Calculated properties

Formula	Space group	Case	experiment	Theory	Volume per atom [Å³/atom]
TaVN2	P-6, #174	+0.75% uniaxial strain along [1-100]	-	GGA-PBEsol	10.2
SrYIr4C4	F222	-	-	GGA-PBEsol	14.1
NaFeF3	Cmcm	+0.5% biaxial strain in the (010) plane	unstrained NaFeF3 (Cmcm): volume = 11.95 Å³/atom (300 K, diffraction)	MACE-MPA-0 (machine-learned potential)	12.9
LaHg2	P6/mmm, #191	-	volume = 25.83 Å³/atom (diffraction)	MACE-MPA-0 (machine-learned potential)	26.9
LuIr3B2	P6/mmm, #191	-	-	MACE-MPA-0 (machine-learned potential)	13.3
KLiNb2S6	R32, #155	-	-	GGA-PBEsol	20.5
InGaNSb	R3m, #160	-	-	GGA-PBE	22.4
CaSrTi2O6	P4mm, #99	-	-	SevenNet-0 (machine-learned potential)	12.2
TaNbC2	P-6m2	+1.2% biaxial strain in the (10-10) plane	-	GGA-PBE	11.7
TaVS5	I4mm, #107	-	-	PET-OMat-S (machine-learned potential)	32.1
BaCoO2	P3121, #152	-	volume = 16.62 Å³/atom (diffraction)	rigid-ion Morse (force field)	17.3
tetragonal Zn3P2	-	-3% biaxial strain in the (100) plane	unstrained Zn3P2 (P42/nmc): volume = 18.59 Å³/atom (diffraction)	GGA-PBEsol	17.3
TiO2	P3221, #154	-	TiO2 (P42/mnm): volume = 10.38 Å³/atom (diffraction)	GGA-PBE	20.2
In2Al3P2As3	Cm, #8	+0.8% uniaxial strain along [001]	-	GGA-PBE	24.7
Sc2BN3	I4/mmm, #139	-	-	PET-MAD-S 1.6 (machine-learned potential)	10.8
SnO2	P3221, #154	-	SnO2 (P42/mnm): volume = 11.91 Å³/atom (diffraction)	GGA-PBEsol	16.5
In2GaAsSb2	P3m1	at 4.5 GPa	-	PET-OMat-S+D3(BJ) (machine-learned potential)	28.5
AuBiSe2	P3m1, #156	-	-	GGA-PBEsol	28.6
ordered PtGe0.5Si0.5	P4/mmm, #123	-	-	r²SCAN	15.6
Sc2Ge2S5	P-3m1, #164	-	-	DFT-LDA	19.4
Lu2Si2O7	C2/m	-	volume = 12.51 Å³/atom (293 K, diffraction)	r²SCAN	12.6
AlB2-type CaGa2	-	-	-	TPSS	22.7
A15 V3Ir	Pm-3n, #223	-	volume = 13.70 Å³/atom (diffraction)	GGA-PBE	13.7
ordered Hf0.5Zr0.5O2	Pc, #7	+0.5% biaxial strain in the (001) plane	-	GGA-PBEsol	11.1